First-principles data

Crystal  Symmetry  System  Method  Remark  Result  observed
trigonal InGa₂Bi₃  P3m1  -  GGA-PBEsol  -  ΔEf 0.1 eV atom⁻¹  -
hexagonal Hg₃Li  P6₃/mmc  (0001) slab, 12.0-Å-thick slab  GGA-PBEsol  -  vacuum work function 4.0 eV  -
CoSi₂  -  (110)-oriented film, t ≈ 8 Å, outermost Si atoms replaced with Cu  LDA  -  average DOS within approximately ±0.2 eV of the Fermi level 0.787 states/eV per atom; maximum atom-resolved spin moment 0.001 μB  -
chalcopyrite ZnGeAs2  I-42d  Si substituting for As, under +3% of biaxial strain in the (001) plane, 1 in 16  PET-OMat-S (machine-learned potential)  -  substitutional energy 0.9 eV  -
orthorhombic ordered AuBr₀.₅I₀.₅  Amm2  Te-on-Br substitution (Te_Br), 1 in every 8 substituted  vdW-DF-C09  -  average DOS within approximately ±0.4 eV of the Fermi level 0.271 states/eV per atom  -
trigonal Zn₂PI  P3m1  (112̄0) slab, 4.0-Å-thick slab  GGA-PBEsol  -  specific surface energy 0.3 J/m^2  -
hexagonal RbC₈  P6/mmm  -  PET-MAD-S 1.6 (machine-learned potential)  -  Voigt–Reuss–Hill shear modulus 48.43 GPa; E_Hill 122.1 GPa; elastic tensor component C11 451.9 GPa; elastic tensor component C12 95.14 GPa; elastic tensor component C13 -4.18 GPa; elastic tensor component C33 54.18 GPa  -
ordered InSbTe₀.₅Se₂.₅  -  two-dimensional crystal  MACE-MPA-0 (machine-learned potential)  -  ΔEf -0.4 eV atom⁻¹  -
orthorhombic YSc₂In₂N₅  Imm2  (010) slab, 9.2-Å-thick slab  r²SCAN  -  average nearest-neighbour interatomic distance 2.263 angstrom; separation of the film's two opposite outermost atomic planes 7.153 angstrom; smallest interatomic separation 2.168 angstrom  -
cubic K₂PdCl₆  Fm3̄m  -  HSEsol  -  calculated width of the largest electronic gap close to EF 2.250 eV; calculated energy gap between occupied and unoccupied states 2.250 eV  -
Co4AlFe3  Im-3m  -  PET-OMat-S (machine-learned potential)  -  ΔE_mix vs. Pm3̄m CoFe and Pm3̄m CoAl 7.360 meV per atom  -
Ga4Se3S  P3m1  Si substituting for Ga (site 3 of 4), 1 in 16  PBE+D3  doubtful  total spin moment per cell 0.005 μB; maximum atom-resolved spin moment 0.000 μB  -
rhombohedral Zn₂HfGeO₆  R3  -  MACE-MPA-0+D3(BJ) (machine-learned potential)  -  ΔEf -2.3 eV atom⁻¹  -
orthorhombic SiO₂  Pna2₁  (100) slab, 10.3-Å-thick slab  GGA-PBEsol  -  E_vac − E_CBM 4.8 eV  SiO2 (amorphous): electron affinity 0.9 eV (300 K, approximate)
wurtzite InAs  P6₃mc  (101̄0) slab, 3.7-Å-thick slab  r²SCAN  -  calculated lowest direct bandgap 1.725 eV  InAs (wurtzite, P63mc): band gap 0.44 eV (nanostructure, 300 K, polarized photocurrent spectroscopy)
AlS  -  Sn substituting for Al in a sheet, 1 in 18  GGA-PBEsol  -  calculated width of the largest electronic gap close to EF 1.877 eV; calculated energy gap between occupied and unoccupied states 0.000 eV  -
rhombohedral NaYAsBr  R3m  (112̄0) slab, 8.2-Å-thick slab  r2SCAN+rVV10  doubtful: it includes the strain energy of another functional's geometry  specific surface energy 0.8 J/m^2  -
monoclinic WP₂  -  (100) slab, 7.4-Å-thick slab  vdW-DF2  -  average DOS within approximately ±0.2 eV of the Fermi level 0.528 states/eV per atom  -
orthorhombic NiGe  Pnma  -  GGA-PBEsol  -  ΔEf -0.4 eV atom⁻¹  -
tetragonal NaAg₂SbS₄  I4̄2m  (100) slab, 9.1-Å-thick slab  PBE+D3(BJ)  -  calculated lowest direct bandgap 1.252 eV  -
BP  -  (110)-oriented film, t ≈ 10 Å, outermost P atoms replaced with As  HSE06@PBE  -  calculated E_gap 1.3 eV  -
thortveitite-type Zn₂V₂O₇  -  (110) slab, 5.0-Å-thick slab  GGA-PBEsol  -  average nearest-neighbour interatomic distance 1.767 angstrom; separation of the film's two opposite outermost atomic planes 4.149 angstrom; smallest interatomic separation 1.711 angstrom  -
TaRuSb  F-43m  neutral Ta interstitial, 24-atom cell  HSE  doubtful: the moment doesn't fit the electron count, so bands are partly filled on this k-mesh  calculated energy gap between occupied and unoccupied states 0.000 eV; total spin moment per cell 1.75 μB; maximum atom-resolved spin moment 0.607 μB  -
rhombohedral ordered In₀.₅Ga₁.₅O₃  R3  -  GGA-PBEsol  -  calculated E_gap 2.1 eV  In0.5Ga1.5O3 (alloy): band gap 4.55 eV (PLD film)
Al  -  substitutional Cd impurity (Cd_Al), 1 in every 27 substituted  r²SCAN  -  average DOS within approximately ±0.4 eV of the Fermi level 0.353 states/eV per atom  -
4H-GaSe  -  two-dimensional crystal, number of layers: 3  LDA  -  me* 0.12 m₀  -
monoclinic Sb₂SeTe₂  Pm  -  GGA-PBE  doubtful: the gap is so narrow that the bands may be inverted  directional harmonic mean hole mass ⟨1/mh*⟩⁻¹ 0.232 m₀  -
hexagonal Nb₅C₂N₃  P6̄m2  -  GGA-PBE  -  average DOS within approximately ±0.4 eV of the Fermi level 0.410 states/eV per atom  -
trigonal NbWMo₂S₈  P3m1  Bi-on-Mo substitution (Bi_Mo) (site 2 of 2), 1 in every 6 substituted  GFN1-xTB (tight binding)  doubtful: it relaxed to a cell whose proportions differ from the given one's by over 8%  average DOS within approximately ±0.4 eV of the Fermi level 0.351 states/eV per atom  -
monoclinic ordered GaTe₀.₂₅Se₀.₇₅  Cm  -  PBE+D3(BJ)  -  me* 0.11 m₀  -
zinc-blende GaP  F-43m  (110) surface, 5.8 Å film  GGA-PBEsol  -  E_vac − E_VBM 5.4 eV  ionisation energy 6.01 eV ((110) face)
MoPt2-type VPt2  Immm  (001) surface, 12.6 Å film  WC  doubtful: it includes the strain energy of another functional's geometry  specific surface energy 2.6 J/m^2  -